Computed values

At the PBE+D3(BJ) level, Mo3ReS4Te4 [Pm] shows a ΔEf of -0.50 eV per atom.
According to PBE, rock-salt HfN [Fm-3m, #225] has a cell volume per atom of 11.8 Å³/atom. Experiment gives it a volume of 11.53 Å³/atom (diffraction).
At the PBE level, trigonal ordered Sc0.5Al0.5N [P3m1, #156] shows a cell volume per atom of 12.5 Å³/atom.
According to PBEsol, Mg5HgSSe5 [Cm] has a cell volume per atom of 26.0 Å³/atom.
At the AM05 level, a (11-20) slab of hexagonal GaSe [P6_3/mmc, #194] (slab thickness = 5.8 Å) shows a work function of 4.95 eV. Experiment gives GaSe (P-6m2) a work function of 5.2 eV (ultraviolet photoemission in ultrahigh vacuum).
At the vdW-DF-cx level, the (001) surface of Ni [Fm-3m] (5.3 Å film) (remark: doubtful: it includes the strain energy of another functional's geometry) shows a surface formation energy of 2.72 J m⁻². In experiments on Ni (Fm-3m), the mean surface energy is 1.9 J/m² (at high temperature, weighted wire creep).
According to PBE, a neutral mercury antisite on the tellurium site in tetragonal ordered HgS0.5Te0.5 [P-4m2, #115] (32-atom supercell at -0.5% (001) epitaxial strain) has a theoretical gap between the highest occupied and lowest unoccupied levels of 0.017 eV.
According to PBEsol, phosphorus replacing oxygen (next to 2 Ti) in orthorhombic Ba3ZrTi2O9 [Amm2, #38] (doped with 11.1% phosphorus) (remark: doubtful) has a theoretical largest Eg near the Fermi energy of 1.080 eV.
At the r2SCAN+D3(BJ) level, mercury replacing indium in rhombohedral ordered In0.5Ga0.5Se0.5Te0.5 [R3m, #160] (doped with 25% mercury, biaxially strained by -2.4% in the ordered crystal's own (0001) plane) shows a theoretical largest Eg near the Fermi energy of 0.743 eV and a theoretical gap between the highest occupied and lowest unoccupied levels of 0.000 eV.
At the PBE level, trigonal ZnSiN2 [P3m1, #156] shows a theoretical energy band gap of 0.83 eV.
At the PET-OMat-S+D3(BJ) (machine-learned potential) level, nitrogen replacing selenium (site 1 of 3) in nevskite (BiSe) [P-3m1, #164] (site fraction 1/18) shows a substitution energy E_sub of 2.23 eV.
At the PET-MAD-S 1.6+D3(BJ) (machine-learned potential) level, a sheet of rhombohedral ZnIn2S4 [R3m] (2 layers) shows an energy of cleavage of 0.60 J m⁻².